evGW0@r2SCAN run on rhombohedral Rb3K2LiSb2 (R-3m, No. 166) finished: calculated smallest direct gap = 1.853 eV
HSE06+D3 run on monoclinic C10H18 (P2_1/c, No. 14), at 1 gigapascals finished: calculated smallest direct gap = 7.727 eV
rSCAN run on tetragonal CdIn2O4 (P-42m, No. 111) finished: calculated smallest direct gap = 1.130 eV
r2SCAN+D3(BJ) run on C4H7BrINS2 (Cc), at 3 GPa finished: calculated smallest direct gap = 2.629 eV
HSE06 run on InGa3Al3Sb7 (R3m) finished: calculated smallest direct gap = 0.725 eV
r2SCAN run on tetragonal GeSi3 (P-4m2, No. 115) finished: calculated smallest direct gap = 0.853 eV
r2SCAN+D3(BJ) run on As2S3 (P21/m), on the lattice of Sb2S3 finished: calculated smallest direct gap = 0.681 eV; vs experiment: unstrained As2S3 (phase not stated): smallest direct gap = 2.9 eV (single crystal, optical absorption and reflectivity)
HSE06 run on delafossite AgInO2, biaxial ε_∥ = -2%, (11-20) plane finished: calculated smallest direct gap = 2.706 eV, strain energy = 10.44 meV atom⁻¹, average in-plane stress (tensile positive) = -5.577 GPa; vs experiment: unstrained AgInO2 (3-layer polytype, R-3m): smallest direct gap = 3.0 eV (powder, diffuse reflectance)
r2SCAN run on Sn3P4 (P-43m), +1.6% biaxial strain in the (111) plane, other dimensions held finished: calculated smallest direct gap = 1.056 eV
TASK run on monoclinic Cu4CdSi2S7 (C2, No. 5) finished: calculated smallest direct gap = 2.281 eV
HSE06 run on tetragonal Cu2HgSnTe4 (I-42m, No. 121), biaxial ε_∥ = -1.5%, (100) plane finished: calculated smallest direct gap = 0.333 eV
HSE06 run on monoclinic AgMgPS2O2 (C2, No. 5) finished: calculated smallest direct gap = 4.441 eV, harmonic mean of the directional hole effective masses = 1.257 m_e